Calculated properties

Crystal; Symmetry; System; Method; Remark; Result; measured
Sc5S2; C2/c, no. 15; (001) surface, 12.4 Å thin film; PBEsol; -; workfunction 3.36 eV; -
Sc3GaAl2N6; Pm, no. 6; neutral nitrogen vacancy defect (site 6 of 6), calculated in a cell of 24 atoms; r²SCAN; -; "avg. 1NN radial relaxation around the defect (+ outward, − inward) 0.024 angstrom; maximum host-atom displacement Δr_max 0.133 angstrom"; -
KZnP; P63/mmc; -; r²SCAN; -; "lattice parameter along the a axis 4.061 angstrom; lattice constant c 10.15 angstrom"; a = 4.09, c = 10.14 Å (diffraction)
Ga4Al2N5P; R3, no. 146; neutral nitrogen vacancy defect (site 1 of 3), calculated in a cell of 24 atoms; DSH; doubtful; computed largest energy gap near the Fermi level 1.457 eV; -
Zr2AuAl2; C2/m, no. 12; gallium atom occupying a gold lattice site, 1-in-6 replacement; OFR2; doubtful: it includes the strain energy of another functional's geometry; ΔE_sub 0.16 eV; -
InAl5As6; C2, no. 5; -; PBEsol; -; "mh* (harmonic average over directions) 0.210 m_0; arithmetic mean of the Voigt and Reuss shear moduli 37.07 GPa; VRH Young's modulus 94.38 GPa; Voigt-Reuss-Hill Poisson ratio ν_VRH 0.273; Vickers hardness predicted by an empirical model 5.597 GPa"; -
ordered Cd0.625Hg0.375Te; Cm, no. 8; gallium atom occupying a mercury lattice site (site 3 of 3), 1-in-9 replacement; r²SCAN; -; "lattice parameter along the a axis 8.061 angstrom; cell parameter along the b axis 4.648 angstrom; lattice constant c 30.28 angstrom; relative change in volume per atom -0.059 %"; -
CsTe2O6; Fd-3m, no. 227; neutral tellurium interstitial, 36-atom simulation cell, with respect to the elemental phases; rMS-RPBEl; doubtful: it includes the strain energy of another functional's geometry; ΔEf 3.63 eV; -
BaCuBiTe3; P21/m, no. 11; (010) surface, 4.4 Å thin film; r²SCAN; -; electron affinity 3.20 eV; -
Ba8Ga3FeSe4; Cm, no. 8; -; PBEsol; -; magnetization M 0.13 μB/atom; -
ordered Zr0.5Ti0.5As; P-3m1, no. 164; (11-20) surface, 3.7 Å thin film; LDA; -; DOS within ~0.2 eV of EF 0.639 states/eV per atom; -
La4RhPd; P4/mcc, no. 124; neutral oxygen interstitial, calculated in a cell of 24 atoms; N12; doubtful: the average over energy may be far from the value at the Fermi level itself, and can even change the other way; DOS within ~0.4 eV of EF 1.254 states/eV per atom; -
ordered Sr0.5Ca0.5NbO3; I-42m, no. 121; (100) surface, 8.4 Å thin film; HSE12s; doubtful: it includes the strain energy of another functional's geometry; surface energy γ 1.35 J/m^2; -
NaBa2Ni3O6; Fmmm; neutral Na interstitial, 24-atom cell; HSE06; -; "computed largest energy gap near the Fermi level 1.711 eV; computed energy separation between the highest filled and lowest empty states 1.216 eV; total spin magnetic moment of the cell 1 μB; highest spin moment of any atom 0.509 μB"; -
ordered Sr0.75Ca0.25S; P4/mmm, no. 123; -; PBEsol; without LO-TO splitting; top zone-centre optical mode 278 cm⁻¹; -
TiV5Mn4; P4/mmm, no. 123; (110) surface, 8.1 Å thin film; r²SCAN; -; DOS within ~0.2 eV of EF 0.854 states/eV per atom; -